At the DFT (r2SCAN) level, PbCaFeNbO6 (F-43m, No. 216) shows a volume per atom of 12.5 Å3/atom. According to PET-OMat-S (machine-learned potential), WO3 (Pm-3m, No. 221) (-1.5% biaxial strain in the (001) plane) has a volume per atom of 13.9 Å3/atom. Experimentally, unstrained WO3 (P21/c) has a volume of 13.22 Å³/atom (diffraction). At the DFT-PBE level, Hf2ZrCN2 (C2/m, No. 12) (C2/m order) shows a volume per atom of 12.1 Å3/atom. At the DFT-PBE level, Al8N5P3 (P3m1, No. 156) shows a volume per atom of 13.9 Å3/atom.